Calculated properties

compound & space group & system & observed & theory & remark & result \\
\hline
monoclinic LiAlSiGeO₆ & #3 & - & - & PBEsol+D3 & - & calculated smallest direct gap 4.566 eV \\
rhombohedral Ge₇Si₆C₃ & #160 & - & - & DFT (PBEsol) & - & density of states within about 0.4 eV of the Fermi level 0.143 states/eV per atom \\
LaPtPd2Ga2 & Cmmm & -3.6% biaxial strain in the (010) plane & - & r2SCAN meta-GGA & - & calculated band gap 0.00 eV \\
CdCN2 & R-3m & -2.4% biaxial strain in the (0001) plane & unstrained CdCN2 (R-3m): volume 13.10 Å³/atom (diffraction) & vdW-DF-cx & - & volume 12.8 Å³ per atom \\
tetragonal Mn₅PtNi₂ & #139 & - & - & PET-OMat-S (machine-learned potential) & - & bulk modulus 166 GPa \\
B20 cobalt monosilicide & #198 & - & - & rMS-RPBEl & - & volume 10.6 Å³ per atom \\
tetragonal Ba₂Pt₂Pd₂Sb₃ & #119 & - & - & DFT-LDA & doubtful: it includes the strain energy of another functional's geometry & formation energy -0.74 eV per atom \\
cubic La₆GdSe₈ & #225 & -1.2% (001) biaxial strain & - & PET-OMat-S (machine-learned potential) & - & energy relative to the unstrained cell 4.195 meV/atom; mean in-plane stress, positive in tension -1.936 GPa \\
triclinic FeSeSN₃Cl₂ & #2 & - & - & rev-vdW-DF2 & - & magnetic moment 0.12 μB per atom \\
tetragonal YHg₂Al₂ & #139 & lattice fixed to that of YAu₂Al₂ & - & HSE06 hybrid DFT & - & density of states within about 0.2 eV of the Fermi level 0.205 states/eV per atom \\
rhombohedral HgPb₂Sn₂Te₅ & #160 & - & - & DFT (PBEsol) & - & volume 31.1 Å³ per atom \\
monoclinic La₆P₂SbAs₃ & #8 & lattice fixed to that of Y₆P₂SbAs₃ & - & HSE06 hybrid DFT & - & calculated band gap 0.00 eV \\
tetragonal Sr₂HfTiSe₆ & #99 & under 1 GPa & - & WC & - & density of states within about 0.2 eV of the Fermi level 0.189 states/eV per atom \\
HgAsP & I212121 & - & - & mBEEF & - & volume 24.3 Å³ per atom \\
tetragonal Sc₄Al₂O & #139 & - & - & DFT (PBEsol) & - & volume 18.9 Å³ per atom \\
trigonal BaCaAg₂As₂ & #164 & - & - & r²SCAN0 & - & calculated smallest direct gap 1.423 eV \\
2H-tungsten(IV) telluride & - & under 4 GPa & - & rev-vdW-DF2 & - & volume 23.6 Å³ per atom \\
monoclinic C₈H₆S₂ & #14 & +0.75% uniaxial deformation along [001] & - & HSE06+D3 & - & calculated band gap 3.48 eV \\
triclinic C₁₀H₁₀O₄Te₂ & #2 & - & - & HSE06+D3 & - & calculated band gap 3.44 eV \\
orthorhombic Zn₃MnO₄ & #47 & - & - & DFT (PBEsol) & - & magnetic moment 0.00 μB per atom \\
YRu12B6 & R-3m & - & - & r2SCAN meta-GGA & - & volume 12.3 Å³ per atom \\
hexagonal Pt₂GeSi₂ & #194 & - & - & HSE06 hybrid DFT & - & volume 16.3 Å³ per atom \\
tetragonal Sr₂TiRuO₆ & #123 & P4/mmm configuration, 67% heteroatomic pairs & - & PET-OMat-S (machine-learned potential) & - & energy relative to the Fm-3m order 11.62 meV/atom \\
tetragonal Gd₃S₂F₄ & #139 & +3% uniaxial deformation along [001], cell otherwise fixed & - & HSE06 hybrid DFT & - & calculated band gap 0.00 eV \\
rhombohedral Pb₄Sn₄SeTe₇ & #160 & under 1.5 GPa & - & r2SCAN meta-GGA & - & change in volume -3.012 % \\
monoclinic Mo₃TaS₇Te & #6 & - & - & r²SCAN+D3(BJ) & - & volume 19.1 Å³ per atom \\
monoclinic Cd₂HgZnTe₄ & #8 & - & - & PET-MAD-S 1.6 (machine-learned potential) & without LO-TO splitting & highest zone-center phonon 172 cm⁻¹ \\
orthorhombic W₂Ru₅Pt & #38 & - & - & DFT (PBEsol) & - & elastic Debye temperature 483.4 K \\
monoclinic CuNbO₃ & #12 & +4.5% uniaxial deformation along [100] & CuNbO3 (C2/m): a = 9.499, b = 8.439, c = 6.768 Å (powder X-ray diffraction, on the paper's own axes) & HSE06 hybrid DFT & - & lattice constant a 9.974 Å; lattice constant b 8.413 Å; lattice constant c 6.842 Å; density 4.735 g/cm³; mean distance to the nearest neighbour 1.843 Å; shortest distance from O to its first shell of neighbours 1.769 Å \\
ScGeBiTe4 & - & sheet, +3% biaxial strain in its plane & - & HSE06 hybrid DFT & - & calculated smallest direct gap 1.128 eV; hole mass (harmonic mean over directions) 0.620 m_e; energy relative to the unstrained cell 12.97 meV/atom; mean in-plane stress, positive in tension 2.997 N/m \\
monoclinic C₅H₈Te₃ & #15 & under 2 GPa & - & r²SCAN+rVV10 & - & hole mass (harmonic mean over directions) 0.750 m_e \\
VRh & P4/mmm & at 3 GPa & - & HSE06 hybrid DFT & - & density of states within about 0.2 eV of the Fermi level 0.764 states/eV per atom; mean Fermi velocity 6.062 10⁵ m/s \\